compound; space group; case; theory; result; expt.
Ag4Nb; I4/m; -; optB86b-vdW; DOS near EF (about ±0.2 eV) 1.011 states/eV per atom; -
Ca3SSrTe3; Amm2; -; PET-MAD-S 1.6 (machine-learned potential); formation energy per atom -2.06 eV atom⁻¹; -
thortveitite-type In2O7Si2; -; +1% axial strain in the [001] direction; SOGGA; cell volume per atom 12.0 A^3/atom; unstrained In2O7Si2 (C2/m): volume = 11.89 Å³/atom (300 K, diffraction)
La2PtRu3; R-3m; -; DFT (PBEsol); "DOS near EF (about ±0.2 eV) 0.726 states/eV per atom; GH 38.83 GPa; E_Hill 108.0 GPa; second-order elastic constant C11 223.5 GPa; second-order elastic constant C12 174.8 GPa; second-order elastic constant C13 111.5 GPa"; -